Computed values

Calculations on Na3HgF6 (space group R3) (under 8 GPa pressure) with vdW-DF-cx (remark: doubtful: a missing or small moment may come from starting with too little spin, or none) yield a computed band gap of 0.00 eV. With LDA, we obtain for Ga4PAs3 (space group P-4m2) (at the lattice parameters of Al4PAs3) a computed band gap of 0.69 eV. In the lab, Ga4PAs3 (alloy, F-43m) shows a band gap of 1.72 eV (film, photoluminescence). With TPSS, we obtain for MgMoRuIr (space group F-43m) a computed band gap of 0.00 eV. Calculations on HgCd4STe4 (space group R3m) (+0.8% biaxial strain in the (0001) plane) with r²SCANh yield a computed band gap of 0.79 eV. With WC, we obtain for Au2InGaTe4 (space group I-42m) a computed band gap of 0.00 eV. Calculations on BaAs (space group P-6m2) with HSE06 yield a computed band gap of 0.88 eV. Calculations on Zr2Se3Te (space group P3m1) (at the lattice parameters of Pt2Se3Te) with HSEsol yield a computed band gap of 0.00 eV. With PBEsol, we obtain for Al7P2AsSb4 (space group R3m) (at the lattice parameters of Ga7P2AsSb4) a computed band gap of 0.37 eV. With HSE06, we obtain for GaAl3N4 (space group Cm) a computed band gap of 4.91 eV. Measurements on GaAl3N4 (alloy, P63mc) find a band gap of 5.2 eV (film, doped, 295 K, photoluminescence). With r²SCANh, we obtain for InGaAl2P4 (space group P-4m2) a computed band gap of 2.35 eV. Calculations on SrZrP2O8 (space group C2/m) (at the lattice parameters of SrZrAs2O8) with HSE06 yield a computed band gap of 5.67 eV. Calculations on AlSc4InN6 (space group P3m1) with HSE06 yield a computed band gap of 1.47 eV. Calculations on CsTlO2 (space group R-3m) ((0001) in-plane biaxial strain of -2.25%) with HSE06 yield a computed band gap of 2.33 eV. Calculations on Ba4Au (space group Pm-3m) with LDA yield a computed band gap of 0.00 eV. With r²SCAN+D3(BJ), we obtain for P2SSe2 (space group C2/m) a computed band gap of 0.35 eV. Calculations on CdHg5S4Te2 (space group P3m1) with WC yield a computed band gap of 0.00 eV.